First-principles data

W2Mo2Se3Te5 in P3m1 (+3.38% shear strain between [1-100] and [0001]) was studied in rev-vdW-DF2 (remark: doubtful), where its m$_{e}$* equals 0.58 m₀. Zn2Cd2SSeTe2 in Pmm2 was studied in PET-OMat-S (machine-learned potential), where its volume per atom equals 29 Å³/atom. Within GGA-PBEsol, ScInN2 in R-3m (+2% biaxial strain in the (0001) plane) is found to have a lowest optical phonon frequency at Γ (imaginary shown as negative) of 126.1 cm^-1. Experimentally, Pt (Fm-3m) has a C44 of 76.5 GPa (fcc). Within GGA-PBE, Pt in Fm-3m is found to have an elastic constant C$_{44}$ of 68.59 GPa. Ca3WO6 in R-3 (+2% biaxial strain in the (0001) plane) was studied in HSE06@PBE, where its computed minimum vertical band gap equals 5.130 eV. Within r2SCAN meta-GGA, Sc$_{2}$LuN$_{3}$ in Immm, #71 (ε_[001] = +0.8%, uniaxial) is found to have a volume per atom of 12 Å³/atom. TaVNbCN2 in Amm2 (+3% biaxial strain in the (010) plane) was studied in r2SCAN meta-GGA, where its N(E) within ~0.4 eV of E$_{F}$ equals 0.284 states/eV per atom, its strain energy per atom equals 33.00 meV per atom and its half-trace of the in-plane stress tensor (compression negative) equals 15.68 GPa. ZnCd$_{2}$S$_{2}$Se in P3m1, #156 was studied in GLLB-SC, where its computed band gap equals 1.5 eV. ZrIr4Zn in F-43m (at 6 GPa) was studied in DFT-LDA, where its computed band gap equals 0.0 eV. Within SevenNet-l3i5 (machine-learned potential), Nb$_{2}$Li$_{2}$O$_{3}$Te$_{3}$ in R3, #146 is found to have a lowest optical phonon frequency at Γ (imaginary shown as negative) of -120.5 cm^-1. NiTi$_{7}$Si$_{8}$ in Cm, #8 was studied in GGA-PBE, where its length of lattice vector a equals 9.924 Å, its lattice constant b equals 7.227 Å, its unit cell dimension c equals 6.574 Å, its density ρ equals 4.356 g/cm3, its average nearest-neighbour interatomic distance equals 2.465 Å and its angle between the a and c axes of the conventional cell equals 90.05 deg. Experimentally, SnO2 (P42/mnm) has a highest zone-centre phonon of 781 cm⁻¹ (Raman). rutile tin dioxide in P4$_{2}$/mnm, #136 was studied in GGA-PBEsol (remark: without LO-TO splitting), where its top zone-centre optical mode equals 733 cm^-1. Zn$_{3}$CdS$_{4}$ in P3m1, #156 was studied in GGA-PBEsol, where its elastic constant C$_{33}$ equals 140.2 GPa and its elastic constant C$_{44}$ equals 22.78 GPa. Within PET-OMat-S (machine-learned potential), TaSi$_{4}$C$_{5}$ in R3m, #160 is found to have a B$_{0}$ of 201 GPa. Within PBE+U, Ca2CoVO6 in Cm is found to have a maximum spin magnetic moment on a single atom of 0.000 Bohr magnetons. MoNb in Pm-3m, #221 was studied in GGA-PBEsol, where its N(E) within ~0.2 eV of E$_{F}$ equals 0.579 states/eV per atom, its Fermi velocity averaged over the Fermi surface equals 8.540 10⁵ m/s and its total energy with respect to the Cmm2 structure equals -59.18 meV per atom.